Calculated properties

crystal	symmetry	case	experiment	functional	remark	average volume per atom [Å3/atom]
GaAl3N4	P-4m2	at 15 GPa	-	PBEsol	-	10.0
SiGe	R-3m	+2% biaxial strain in the (10-10) plane	-	GFN1-xTB (tight binding)	-	23.7
TaNbN2	C2	-1.2% uniaxial strain along [100]	-	PET-OMat-S (machine-learned potential)	-	11.0
Cs2LiOs2O6	R-3	-	-	PBE	-	26.9
4H hexagonal elemental silver	-	-	volume = 18.04 Å³/atom (diffraction)	r2SCAN	-	17.3
Sc2InGaSe6	R3	+2% biaxial strain in the (0001) plane	-	PBEsol	-	24.0
Ni2OSI2	Pmm2	-	-	LDA	doubtful: it relaxed to a cell whose proportions differ from the given one's by over 8%	18.7
B2 AuMg	-	-	volume = 17.31 Å³/atom (diffraction)	SevenNet-l3i5 (machine-learned potential)	-	18.1
TiTaCo6	P4/mmm	-	-	RPBE	-	12.0
HfZrGe2O8	I-4	+1.5% biaxial strain in the (100) plane	-	SevenNet-l3i5 (machine-learned potential)	-	10.9
Ga6N5P	Cm	-	-	GFN1-xTB (tight binding)	-	14.6
Sr2BiNbO6	Pmm2	-	-	PBEsol	-	16.6
Y2CuO4	I4/mmm	at 8 GPa	-	PBEsol	-	11.5
Co5Pd3Si2Ge2	Pmm2	at 4.5 GPa	-	CHGNet 0.3.0 (machine-learned potential)	doubtful: it relaxed to a cell whose proportions differ from the given one's by over 8%	12.5
Li2TaNbO6	R-3	-	-	SevenNet-l3i5 (machine-learned potential)	-	11.0
NaCl-type strontium monotelluride	-	-	-	PBEsol+D3	-	35.4
Cs2O6IBr	Cm	-2% biaxial strain in the (001) plane	-	PBEsol	-	19.2
NaCl-type scandium monoarsenide	-	-	volume = 20.39 Å³/atom (diffraction)	PBE	-	20.6
hexagonal lanthanum(III) oxide	P-3m1	-	La2O3 (Ia-3): volume = 18.62 Å³/atom (diffraction)	PBE	-	16.8
B2 RuTi	Pm-3m	-	volume = 14.47 Å³/atom (diffraction)	PBE	-	14.6
AgInCuSn	Pm	-	-	PET-MAD-S 1.6 (machine-learned potential)	doubtful: it relaxed to a cell whose proportions differ from the given one's by over 8%	20.0
CoAg2Cu	R3m	-	-	EAM (force field)	-	14.6
TaCu	P-6m2	-	-	EAM (force field)	-	14.3
Co2MoVP4	P-6m2	-	-	PET-OMat-S (machine-learned potential)	-	13.0